First-principles data

Crystal  Space group  System  Theory  Result  experimental value
Pt2SrSi2  #139  -  DFT (PBE)  volume per atom 18.9 A^3/atom  -
AlLuLa2  #63  -  DFT (r2SCAN)  volume per atom 28.8 A^3/atom  -
Ca5Na2I12  #12  temperature: 300  Boltzmann equation in PET-MAD, on a structure that the potential relaxed and DFT didn't  off-diagonal share of the lattice thermal conductivity at 300 K in an MLIP-based BTE calculation 33 %; Γ_4ph/Γ_total of heat-carrying modes (300 K, BTE, ML potential) 23 %; phonon MFP at 50% of cumulative κL at 300 K from the Boltzmann transport equation with an MLIP 6.5 nm  -
GaSrN  #129  -  DFT (r2SCAN)  minimum plasma frequency over polarization directions 2.00 eV; solar absorption efficiency of a flat surface 59 %; quasi-static Q_LSPR (−ε1/ε2) at 633 nm 0.00; optical reflectivity at a wavelength of 633 nm 38 %; luminous transmittance in daylight (10 nm film) 62 %  -
Ta2O3F4  #83  -  hybrid DFT (HSE06)  volume per atom 16.9 A^3/atom  -
RhGaO3  #12  temperature: 300  Boltzmann equation in r2SCAN  average κL (r2SCAN, 300 K) 43.8 W/m-K; minimum principal component of κph(300 K) from the BTE at the r²SCAN level 23.80 W/m-K; ratio of κL in the most conductive direction to that in the least conductive at 300 K (Boltzmann transport, r²SCAN) 3.03; average phonon linewidth-to-frequency ratio at 300 K from the Boltzmann transport equation with r2SCAN 0.5 %; fraction of the phonon thermal conductivity carried by interband tunneling at 300 K (r2SCAN BTE) 0.0 %  -
C2H  #166  -  a calculation of effective masses (r2SCAN on HSE06+D3's structure, without spin-orbit coupling)  smallest principal effective mass of holes 0.48 m0; splitting between the top two valence bands at the VBM 0.00 eV; closest approach in energy of the next band to the lowest conduction band in the vicinity of the CBM 4.04 eV; minimum energy spacing between the highest and second-highest valence bands near the band edge 0.00 eV  -
H3OGeCl3  #146  -  r2SCAN+D4  enthalpy of formation -0.93 eV atom⁻¹  -
IrO2Cl  Cmcm  -  r2SCAN, for the best-conducting or the mean polarisation  lowest plasmon energy for the most conductive or the average polarisation 4.41 eV  -
Ac2RaTe3S3  #59  wavelength: 1064, thickness: 10  r2SCAN, from the optical spectrum  Drude plasma frequency 4.94 eV  -
ZnAuCaP2  #156  -  DFT (PBEsol)  volume per atom 19.1 A^3/atom  -
1T-TaSe2  #164  -  DFT (r2SCAN)  crystal density 8.07 g/cm3; energy above the lowest-energy combination of other phases 34 meV/atom; cohesive energy 5.25 eV atom⁻¹; N(EF) 0.56 per eV per atom  density 8.569 g/cm³ (1T)
chalcopyrite LiInS2  I-42d  -  r2SCAN, quasi-harmonic to first order  mean linear thermal expansion coefficient at 300 K from r2SCAN 10.2 ppm/°C; r2SCAN average linear TEC in the range 300–1000 K 12.0 ppm/°C; thermodynamic Gruneisen parameter γth at T = 300 K from the r2SCAN meta-GGA 0.75; r2SCAN lattice thermal expansion coefficient (1/a)(da/dT) at 300 K 14.2 ppm/°C; linear thermal expansion coefficient along the b axis at 300 K (r2SCAN) 14.2 ppm/°C; coefficient of linear thermal expansion parallel to c at 300 K from DFT with the r2SCAN functional 2.3 ppm/°C  LiInS2 (orthorhombic wurtzite-type (beta-NaFeO2 type), Pna21): linear thermal expansion coefficient 6.8 10⁻⁶/K (single crystal, along c, 293 K, absolute interferometric dilatometry)
Ru2KAs2  #139  -  r2SCAN+rVV10  magnetization M 0.00 μ_B/atom  -
ZnRb6Te4  #186  -  r2SCAN+rVV10  crystal density 3.87 g/cm3; energy above the lowest-energy combination of other phases -7 meV/atom; cohesive energy 2.65 eV atom⁻¹  -
CsZnPS4  P4/n  -  hybrid DFT (HSE06)  theoretical minimum direct energy gap 4.04 eV  -
Bi2AcNaTe  #129  wavelength: 633, thickness: 10  r2SCAN+rVV10, from the optical spectrum  Drude plasma frequency 5.54 eV  -
Al3Li2NaF12  #15  -  r2SCAN+rVV10  crystal density 2.36 g/cm3; energy above the lowest-energy combination of other phases 52 meV/atom; cohesive energy 5.08 eV atom⁻¹  -
NaCl-type ZrP  -  -  phonons alone in r2SCAN, at 300 K  electronic mean free path ℓ at T = 300 K calculated with r²SCAN 3.8 nm  -
PtCuTe3  #160  -  DFT (PBE)  crystal density 8.12 g/cm3; energy above the lowest-energy combination of other phases 36 meV/atom; cohesive energy 3.49 eV atom⁻¹; N(EF) 0.36 per eV per atom  -
Y2O6C4  #12  -  r2SCAN+rVV10  volume per atom 13.1 A^3/atom  -
Ga2La2P  #166  -  r2SCAN+rVV10  majority-minus-minority spin polarisation of the current 0.0 %; √⟨v_F²⟩ 4.63 10⁵ m/s; lowest Drude plasma frequency in any crystal direction 1.92 eV; resistivity–mean free path product 31.1 10⁻¹⁶ Ω m²; resistivity–mean free path product along the most favorable axis 24.7 10⁻¹⁶ Ω m²; ρ0λ along the worst transport axis 64.0 10⁻¹⁶ Ω m²  -
AgCsSe  #129  -  HSE06+D3  theoretical band gap 1.78 eV  -
GaCdSbS4  #82  -  r2SCAN+rVV10  magnetization M 0.00 μ_B/atom  -